First-principles data

CsBC3ClF9 (P213, no. 198) by DFT (r2SCAN) -> volume 15.2 Å³/atom
Mo16YO44 (P1, no. 1) by r2SCAN+U -> volume 15.6 Å³/atom
HgEuCsTe3 (Cmcm, no. 63) by r2SCAN+rVV10 -> volume 37.8 Å³/atom
InZn6Cu6 (Immm, no. 71) by DFT (r2SCAN) -> volume 13.6 Å³/atom
Ti2Pb2K2O7 (P-3, no. 147) by DFT (r2SCAN) -> volume 18.8 Å³/atom
AlMoW2 (P42/mmc, no. 131) by DFT (r2SCAN) -> volume 15.3 Å³/atom
ZnAu2Mg (Fm-3m, no. 225) by DFT (r2SCAN) -> volume 16.4 Å³/atom
Mn2Sb3O6Cl (P2/c) by r2SCAN+U+rVV10 -> volume 16.6 Å³/atom; vs expt.: volume 16.91 Å³/atom (293 K, diffraction)